At the PBEsol level, CsMgSbBr6 (P312) (remark: doubtful) shows an electron effective mass m* of 0.98 m0.

At the r²SCAN level, WMo2CoRu (Fmm2) shows a density of states within about 0.4 eV of the Fermi energy of 0.976 states/eV per atom and a highest Γ-point phonon frequency of the simulation cell of 250.8 cm-1.

At the HSE06 level, CdZnSn (P63mc) shows a calculated energy gap of 0.00 eV.

According to PBEsol, Ta2HfC3 (Immm) has a density of states within about 0.2 eV of the Fermi energy of 0.276 states/eV per atom, a G_Hill of 222.8 GPa, an aggregate Young's modulus Y (VRH) of 540.4 GPa, a direction-averaged ωp of 6.734 eV, a direction-averaged ρλ of 9.210 10⁻¹⁶ Ω m² and a ν (Hill average) of 0.213.

According to AM05, BaSb2O6 (Pbam) has a cell volume per atom of 13.7 Å³ per atom. Experimentally, BaSb2O6 (P-31m) has a volume of 15.59 Å³/atom (294 K, diffraction).

At the r²SCAN level, Ta5Mo2 (I4/mmm) shows an a-axis lattice constant of 3.240 Å, a unit cell dimension c of 22.99 Å, a volumetric mass density of 15.10 g cm⁻³ and a mean NN distance of 2.797 Å.

According to r²SCAN, Rb2KTcO4 (I-4) (at 2.5 GPa) has a low-frequency dielectric constant of 7.3.

At the RPA@r2SCAN level, KYSe2 (R3m) shows a formation energy from the elements of -2.03 eV atom⁻¹.

At the PBEsol level, Li2TlGaS4 (I-4) shows a G_Hill of 17.42 GPa, an aggregate Young's modulus Y (VRH) of 45.75 GPa, an elastic constant C11 of 53.08 GPa, an elastic constant C12 of 30.22 GPa and an elastic constant C13 of 36.02 GPa.

At the mTASK level, PbCd3S4 (Cm) (+3% biaxial strain in the (100) plane) shows a calculated lowest direct bandgap of 3.251 eV.

According to r2SCAN+rVV10, ZrSSe (C2/m) has a lowest q = 0 optical phonon frequency ν_opt (minus sign if imaginary) of 61.40 cm-1.

At the PBEsol level, cotunnite-type CaH2 (Pnma) shows a bulk modulus B of 50 GPa.